Experiment gives SnO2 (P42/mnm) a volume of 11.92 Å³/atom (diffraction). r²SCAN gives alpha-PbO2-type tin dioxide a volume of 11.9 A^3/atom. HSE predicts that In$_2$ScTl$_3$Se$_6$ in I4/mcm, No. 140 has a calculated minimum direct band gap of 1.32 eV and a calculated E$_{gap}$ with SO coupling of 1.12 eV. r2SCANh predicts that ordered Na$_{1.5}$Li$_{0.5}$W$_2$MoSe$_4$ in P$\bar{1}$, No. 2 has a volume of 20.2 A^3/atom. r²SCAN predicts that the (30-1) surface of Zr3Ru2OsB3 in P2/m has a γ$_{surf}$ of 3.05 J/m². r2SCAN+rVV10 gives Na2Zn11S12 in P42/nmc an elongation of the Wulff shape of 1, a flatness of the equilibrium crystal shape of 1.82, a percentage of total facet area from the dominant form in the equilibrium morphology of 52 %, a Wulff-shape surface energy Σγ_hkl A$_{hkl}$/ΣA_hkl of 0.57 J/m², a ΔE$_f$ (5 nm particle) of -0.896 eV per atom and a sphericity (Wulff construction) of 0.77. HSE predicts that Zn$_3$Ge$_7$P$_6$ in I$\bar{4}$3m, No. 217 has a calculated bandgap of 0.93 eV. r²SCAN predicts that Ir10Cu2Au16Be12Cd2Al3 in Cm has a shear modulus μ of 60 GPa and a Young's modulus (Y) of 161 GPa. r²SCAN gives Na2CaAl2SiO4(PO4)2 in I41/acd a magnetic moment per atom of 0.00 μB per atom. GGA-PBEsol predicts that the Al$_2$NbTi (213) surface in I4/mmm, No. 139 has a work function of 4.12 eV. HSE gives AgNdCl$_4$ in I4$_1$/a, No. 88 (remark: 4f levels left out) a calculated minimum direct band gap of 4.84 eV. HSE gives Mo$_3$Nb$_2$O$_{14}$ in R$\bar{3}$m, No. 166 a calculated minimum direct band gap of 2.54 eV and a density of 3.94 g/cm3. r²SCAN gives tricadmium silicate in P4$_2$/mcm, No. 132 a volume of 13.0 A^3/atom. RPBE predicts that the (001) surface of RhSiTe in Pbca has a ΔE$_{ads}$(CO) at the RPBE level of -0.91 eV. r2SCAN+rVV10 gives Lu$_2$SrSe$_4$ in Pnma, No. 62 a bulk modulus K of 62 GPa. HSE predicts that In7GaO12 in R-3 has a calculated minimum direct band gap of 2.80 eV and a calculated E$_{gap}$ with SO coupling of 2.80 eV. band alignment in G0W0 (on r2SCAN's bands) predicts that the indium monoxide (101) surface in I4/mmm, No. 139 has a quasiparticle ionisation energy (IE) from G_0W_0 of 6.10 eV and a depth of the G0W0 conduction band minimum below the vacuum level at the most stable surface of 4.29 eV. r²SCAN predicts that alpha-Rh$_2$As has a shear modulus μ of 80 GPa and a Young's modulus (Y) of 214 GPa. HSE06+D3 gives Tl$_3$In$_5$O$_{16}$H$_{16}$F$_8$ in P$\bar{1}$, No. 2 a formation enthalpy of -1.45 eV per atom. r2SCAN+rVV10 predicts that the (100) surface of RbKNaBiTe3 in P213 has an ionization energy of 4.64 eV. DD-RSH-CAM with spin-orbit coupling gives ZrMg$_3$S$_4$ in P6$_3$/mmc, No. 194 a calculated bandgap of 0.93 eV. r²SCAN predicts that ordered CdTe$_{0.75}$Se$_{0.25}$ in Pmn2$_1$, No. 31 has a density of 5.65 g/cm3, a formation energy with respect to competing phases of 7 meV per atom and a cohesive energy E$_c$ of 2.31 eV per atom. r²SCAN predicts that the GaCoNb$_4$ (101) surface in P4/mcc, No. 124 (no spin) has a work function of 4.17 eV. r²SCAN predicts that Ba3Pd2 in P63/mmc has a magnetic moment per atom of 0.00 μB per atom. r²SCAN predicts that the rhodium aluminide (011) surface in Pnma, No. 62 has a work function of 4.58 eV. r²SCAN predicts that the CrIn$_{14}$Ge$_6$S$_{28}$ (011) surface in P1, No. 1 has a γ$_{surf}$ of 0.16 J/m². GGA-PBEsol gives NaYZr2N4 in R-3m a shear modulus μ of 87 GPa and a Young's modulus (Y) of 216 GPa. r²SCAN gives the Al$_4$Fe$_3$Mn (110) surface in P4/mmm, No. 123 a work function of 4.50 eV. r²SCAN gives GaRh3O6 in R-3 a density of 7.59 g/cm3, a formation energy with respect to competing phases of 41 meV per atom and a cohesive energy E$_c$ of 4.78 eV per atom. r2SCAN+rVV10 predicts that Mg$_3$Te$_2$Se in Cc, No. 9 has a calculated bandgap of 2.92 eV. r²SCAN gives the Sr$_4$Ba$_3$Ge$_{13}$ (001) surface in P2$_1$/m, No. 11 a γ$_{surf}$ of 0.31 J/m². r²SCAN predicts that mercury in P6/mmm, No. 191 has a magnetic moment per atom of 0.00 μB per atom. GGA-PBEsol gives BiRuLi$_7$ in P3m1, No. 156 a volume of 15.9 A^3/atom.